First-principles data

compound & space group & case & theory & remark & result & measured \\
\hline
rhombohedral lanthanum aluminate & - & ε_biax = -3% in the (0001) plane & MACE-MPA-0 (machine-learned potential) & - & atomic volume 10.7 Å3/atom & unstrained LaAlO3 (R-3c): volume = 10.85 Å³/atom (diffraction) \\
tungsten diarsenide (WAs2) & P-6m2, hexagonal & - & MACE-MPA-0 (machine-learned potential) & - & single-crystal elastic constant C44 15.39 GPa; Poisson's ratio (Voigt–Reuss–Hill average) 0.362; polycrystalline longitudinal sound velocity 4.143 km s⁻¹; polycrystalline transverse sound velocity 1.929 km s⁻¹; Debye temperature derived from elastic moduli 242.9 K & - \\
TaPd5 & Cmmm & +0.8% biaxial strain in the (010) plane & MACE-MPA-0 (machine-learned potential) & - & minimum optical phonon frequency ω_min at the Γ point (imaginary modes negative) 82.65 cm⁻¹ & - \\
Zr2GaS4 & P2/m, monoclinic & - & DFT-HSE06 & - & calculated bandgap energy 0.00 eV & - \\
Al4P2AsSb & Amm2, orthorhombic & ε_biax = +1.5% in the (001) plane & DFT-r2SCAN & - & calculated bandgap energy 0.94 eV & - \\
TiGaB & P-6m2, hexagonal & - & DFT (LDA) & - & bulk modulus B 180 GPa & - \\
ZnCdSSe & Cm, monoclinic & +1% (001) biaxial strain, out-of-plane dimension fixed & DFT-PBEsol & doubtful & static dielectric constant κ 10.3 & - \\
weberite-type La3TaO7 & Cmcm & - & DFT-PBEsol & without LO-TO splitting & highest optical phonon frequency at Γ 841 cm⁻¹ & - \\
NbPtS3Se & P3m1, trigonal & - & HSE06+D3(BJ) & - & calculated bandgap energy 0.00 eV & - \\
AgSbSe3 & Cmcm, orthorhombic & - & mBEEF & - & atomic volume 25.6 Å3/atom & - \\
Ba2SrB2O6 & C2/m, monoclinic & - & DFT-r2SCAN & - & calculated bandgap energy 4.24 eV & - \\
Cd2SSe & I41/amd & - & DFT-r2SCAN & - & atomic volume 21.6 Å3/atom & - \\